Computed values

Calculations on YZrP2 (space group C2/m, no. 12) with HSE06 hybrid DFT yield a volume of 20.1 Å³ per atom.

With DFT (PBEsol), we obtain for Zn5S2SeTe2 (space group Cm, no. 8) (+2% equibiaxial strain in (001)) a volume of 23.5 Å³ per atom.

With WC, we obtain for ZrNbB4 (space group Pmmm, no. 47) (1/1 superlattice) a volume of 9.6 Å³ per atom.

With r2SCAN meta-GGA, we obtain for MgCdSi2SbP3 (space group P1, no. 1) a volume of 23.0 Å³ per atom.

Calculations on CdSnTeO6 (space group P312, no. 149) with LAK yield a volume of 13.2 Å³ per atom.

Calculations on Au3Ag2 (space group Immm) with SevenNet-0 (machine-learned potential) yield a volume of 18.1 Å³ per atom.

Calculations on Mg3Sc3Pt2 (space group P-62m, no. 189) with MS-PBEl yield a volume of 20.8 Å³ per atom.

Calculations on ZrSn3O8 (space group Cm, no. 8) with r2SCAN meta-GGA yield a volume of 14.3 Å³ per atom.

Calculations on Ag3Sb (space group Pmmn) with MACE-MPA-0 (machine-learned potential) yield a volume of 20.1 Å³ per atom. As measured, it has a volume of 19.03 Å³/atom (diffraction).

Calculations on PtZnAg2 (space group P4mm, no. 99) with MS0 yield a volume of 15.4 Å³ per atom.

With DFT-LDA, we obtain for Cs3RbN6Cl2 (space group P4) a volume of 22.8 Å³ per atom.

Calculations on TaCu (space group Pnma, no. 62) with DFT (PBEsol) yield a volume of 14.7 Å³ per atom.